We ran rVV10 on ZrNb2ReS8 [#156] ((0001) biaxial strain, ε = +1.6%) and found that its cell volume per atom is 20.9 Å³ per atom.
We ran PET-MAD-S 1.6 (machine-learned potential) on Hf5Pt3 [P-4m2] and found that its cell volume per atom is 18.5 Å³ per atom.
When NiGaAs [#216] is calculated with OFR2, the cell volume per atom is 15.1 Å³ per atom.
When Pt3Au [#65] is calculated with PBEsol, the cell volume per atom is 15.5 Å³ per atom.
We ran PBEsol on PbGe3 [#12] and found that its cell volume per atom is 27.0 Å³ per atom.
When TiNbFe [Imma] is calculated with HISS, the cell volume per atom is 15.1 Å³ per atom.
We ran MS-PBEl on TaWSi2C4 [#156] and found that its cell volume per atom is 12.0 Å³ per atom.
We ran r²SCAN+D3(BJ) on AuC2N3 [Cmcm] (-2.4% biaxial strain in the (001) plane) and found that its cell volume per atom is 13.1 Å³ per atom.
When CsYSTe [R3m] is calculated with r2SCAN, the cell volume per atom is 34.0 Å³ per atom.
When Pb3CdS2Se2 [#166] is calculated with r2SCAN, the cell volume per atom is 26.2 Å³ per atom.
When BaSrMo2O8 [#6] is calculated with r2SCAN, the cell volume per atom is 16.4 Å³ per atom.
We ran HSEsol on In4SbPBi2 [I-4] and found that its cell volume per atom is 32.8 Å³ per atom.
When TaAl2 [#123] is calculated with HSE06, the cell volume per atom is 21.1 Å³ per atom.
We ran r²SCAN+D3(BJ)-ATM on NaBeAs [#129] and found that its cell volume per atom is 16.9 Å³ per atom. When NaBeAs (P63/mmc) is measured, the volume is 18.85 Å³/atom (diffraction).
When Sr2As2O2Te3 [C2/m] is calculated with HISS, the cell volume per atom is 25.4 Å³ per atom.
When Ca3Ru2Au [P4/mmm] is calculated with PBEsol, the cell volume per atom is 20.9 Å³ per atom.